Benchmark for In2Mo15Se19 (R-3c)

Density. Calculations give 6.49 g/cm³ with DFT (r2SCAN). Measurements give 6.59 g/cm³ (rhombohedral, directly measured density).

Volume. Calculations give 22.53 Å³/atom with DFT (r2SCAN). Measurements give 21.87 Å³/atom (diffraction).

Band gap. Calculations give 0.00 eV with hybrid DFT (HSE06) and 0.00 eV with DFT (r2SCAN). Experiment gives 0 eV (rhombohedral In2Mo15Se19 type, a metal, no gap).